Computed values

Calculations on trigonal BaMgAg₂V₂O₈ (P-3) (uniaxial [0001] strain of -1.6%) with PBEsol yield an average volume per atom of 13.2 A^3/atom. Calculations on rhombohedral KPrS₂ (R-3m) (+0.8% (0001) biaxial strain) with PBEsol yield a spin polarization near E_F of 100 % and a maximum atom-resolved spin moment of 1.917 Bohr magnetons. With PET-OMat-S (machine-learned potential), we obtain for SrMgZnSi2 (I-4) an average volume per atom of 21.1 A^3/atom. With LDA, we obtain for rhombohedral CsNaO₈BrCl (R3m) an average volume per atom of 14.7 A^3/atom. Calculations on monoclinic NiPd₂Sn₄ (Cm) (-4.5% (010) biaxial strain) with PBEsol yield an average volume per atom of 18.6 A^3/atom. Calculations on Al6MoO12 (R-3) with r²SCAN+D3(BJ) (remark: doubtful) yield an electron band mass of 6.68 m_e. Calculations on orthorhombic SnGe₃Se₃Te (Amm2) with PBEsol yield an enthalpy of formation of -0.25 eV atom⁻¹. Calculations on Co3Pt4Cu (P4/mmm) with r²SCAN+rVV10 yield an average volume per atom of 13.2 A^3/atom. With PBEsol, we obtain for Zn5STe4 (R-3m) a power reflection coefficient at 589 nm of 39.01 %, a n at 589 nm of 4.069, an imaginary refractive index (589 nm) of 0.995, a n at 193 nm of 1.241 and an imaginary refractive index (193 nm) of 2.166. Calculations on hexagonal CeZnMg (P6₃/mmc) with PBEsol+SOC yield a near-Fermi-level density of states (DOS, window half-width ≈ 0.2 eV) of 2.307 states/eV per atom, a maximum atom-resolved spin moment of 0.651 Bohr magnetons and a largest single-atom μ_orb (magnitude) of 0.320 Bohr magnetons. Calculations on monoclinic C₄O₂Se₄ (P2₁/c) with rVV10 yield an enthalpy of formation of 0.00 eV atom⁻¹. With PBEsol, we obtain for monoclinic Li₈Ba₂Bi₃Sb (Pm) an enthalpy of formation of -0.73 eV atom⁻¹. With LDA, we obtain for ZrMnIrGe (F-43m) a ν (Hill average) of 0.348, a longitudinal acoustic velocity (polycrystalline average) of 5.288 km s⁻¹, a polycrystalline shear wave velocity of 2.553 km s⁻¹ and a Debye temperature (elastic) of 352.4 K. With TASK, we obtain for Mg2Y6N (Fm-3m) (-1.6% biaxial strain in the (001) plane) a calculated bandgap of 0.00 eV. With PBEsol, we obtain for tetragonal TiRuAl₅ (P4/mmm) (-3% biaxial strain in (001), no Poisson relaxation) a calculated bandgap of 0.00 eV. Calculations on orthorhombic Ru₆Pd₅Ni (Immm) with r2SCAN yield an enthalpy of formation of 0.29 eV atom⁻¹. Calculations on tetragonal Sr₂Al₂O₅ (P4/mmm) with PBEsol yield an electron band mass of 0.44 m_e. Calculations on tetragonal Pt₃AuCd₄ (P4/mmm) with PET-OMAD-S (machine-learned potential) yield an elastic stiffness c44 of 52.54 GPa, a ν (Hill average) of 0.367, a longitudinal acoustic velocity (polycrystalline average) of 3.634 km s⁻¹, a polycrystalline shear wave velocity of 1.667 km s⁻¹ and a Debye temperature (elastic) of 217.4 K. Calculations on orthorhombic Ti₃VRu₂Si₄ (Amm2) (uniaxial [010] strain of +3%) with TM yield a calculated bandgap of 0.00 eV. With LDA, we obtain for InGaTe2 (I4cm) (remark: doubtful: it includes the strain energy of another functional's geometry) a structural energy difference relative to the I222 form of -47.64 meV per atom. Calculations on V2Ru3 (I4/mmm) with PBEsol yield an enthalpy of formation of -0.15 eV atom⁻¹. With HSE06, we obtain for orthorhombic IrCo₃Ni (Imm2) (-2% (010) biaxial strain) a calculated bandgap of 0.00 eV. Calculations on monoclinic HfTiVTa₂C₅ (Pm) with PBEsol yield an average volume per atom of 10.6 A^3/atom. With optB88-vdW, we obtain for monoclinic C₆H₁₀Te₆ (C2) (at 6 GPa) a near-Fermi-level density of states (DOS, window half-width ≈ 0.4 eV) of 0.169 states/eV per atom. Calculations on tetragonal Ni₃RhPt₄ (I4/mmm) with PBEsol yield an average volume per atom of 13.3 A^3/atom. With PBEsol, we obtain for orthorhombic ordered Cd₀.₇₅Hg₀.₂₅S (Amm2) an average volume per atom of 26.3 A^3/atom. With r2SCAN, we obtain for Ru3GaGe2 (P63/mmc) an average volume per atom of 16.6 A^3/atom. With LDA, we obtain for hexagonal MgCdZnSe₃ (P6₃mc) (at 6 GPa) a harmonic mean of the directional hole effective masses of 0.348 m_e. Calculations on orthorhombic Ni₂CuSn (Pmmn) with MS1 yield an average volume per atom of 12.7 A^3/atom. As measured, Ni2CuSn (Fm-3m) has a volume of 13.05 Å³/atom (diffraction). With HSEsol+SOC, we obtain for cubic Zn₃MgO (Pm-3m) (remark: without LO-TO splitting) a highest Γ-point phonon frequency of 272 1/cm. Calculations on La2ZrO2 (I4/mmm) with PBEsol yield an enthalpy of formation of -1.84 eV atom⁻¹. With HSE06, we obtain for beta-iron monoboride (remark: doubtful) an average volume per atom of 8.9 A^3/atom. In experiments on FeB (Pnma), the volume is 8.23 Å³/atom (300 K, diffraction).